Simulation summary

PBEsol+D3(BJ) predicts that SnZn₃S₂Se₂ (space group Cmm2) (remark: doubtful: it relaxed to a cell whose proportions differ from the given one's by over 8%) has an isotropic aggregate VS of 1.891 km/s and a Debye temperature from elastic wave velocities of 227.5 K.
PBEsol gives ordered Al₀.₈Ga₀.₂P (space group I-4) an isotropic aggregate VS of 4.168 km/s and a Debye temperature from elastic wave velocities of 505.4 K.
AM05 predicts that ordered Sr₀.₅Ca₀.₅O₂ (space group C2) has an isotropic aggregate VS of 3.264 km/s and a Debye temperature from elastic wave velocities of 451.7 K.
r2SCAN gives MoCr₂AlC₂ (space group P6₃/mmc) an isotropic aggregate VS of 4.313 km/s and a Debye temperature from elastic wave velocities of 629.3 K.
HSE06 predicts that NbPt₂ (space group Immm) has an isotropic aggregate VS of 2.682 km/s and a Debye temperature from elastic wave velocities of 356.8 K.
PET-MAD-S 1.6 (machine-learned potential) predicts that CaPb₂Te₃ (space group C2/c) has an isotropic aggregate VS of 1.772 km/s and a Debye temperature from elastic wave velocities of 180.9 K.
PET-MAD-S 1.6 (machine-learned potential) predicts that ordered Hf₀.₅Zr₀.₅Ga (space group C2) has an isotropic aggregate VS of 2.818 km/s and a Debye temperature from elastic wave velocities of 349.7 K.
PBEsol gives Ni₄Au₃ (space group I4/mmm) (ferromagnetic) an isotropic aggregate VS of 1.715 km/s and a Debye temperature from elastic wave velocities of 244.0 K.
PET-MAD-S 1.6 (machine-learned potential) gives ordered MgSe₀.₂₅S₀.₂₅Te₀.₅ (space group Ama2) an isotropic aggregate VS of 2.174 km/s and a Debye temperature from elastic wave velocities of 237.0 K.
HSE06 predicts that SrMoFeP2 (space group I-4m2) has an isotropic aggregate VS of 2.684 km/s and a Debye temperature from elastic wave velocities of 336.2 K.
HSE06 predicts that YCu (space group Cmcm) (on the lattice of YAu) has an isotropic aggregate VS of 1.688 km/s and a Debye temperature from elastic wave velocities of 195.9 K. In the lab, unstrained YCu (Pnma) shows a Debye temperature of 260 K (calorimetric, calorimetry 2-80 K).
SOGGA11 gives Hg3BeS4 (space group Amm2) an isotropic aggregate VS of 1.604 km/s and a Debye temperature from elastic wave velocities of 184.0 K.
PBEsol gives SrLaFe₂O₅ (space group P4/mmm) an isotropic aggregate VS of 3.354 km/s and a Debye temperature from elastic wave velocities of 483.1 K.
r2SCAN predicts that Cd₃Al₂P₄ (space group C2/c) has an isotropic aggregate VS of 2.570 km/s and a Debye temperature from elastic wave velocities of 303.6 K.
HSE12s predicts that SrIn (space group R-3m) (initial structure: CuPt type) has an isotropic aggregate VS of 1.364 km/s and a Debye temperature from elastic wave velocities of 136.6 K.
MACE-MPA-0 (machine-learned potential) gives ZrNbZn₆ (space group Amm2) an isotropic aggregate VS of 3.189 km/s and a Debye temperature from elastic wave velocities of 419.2 K.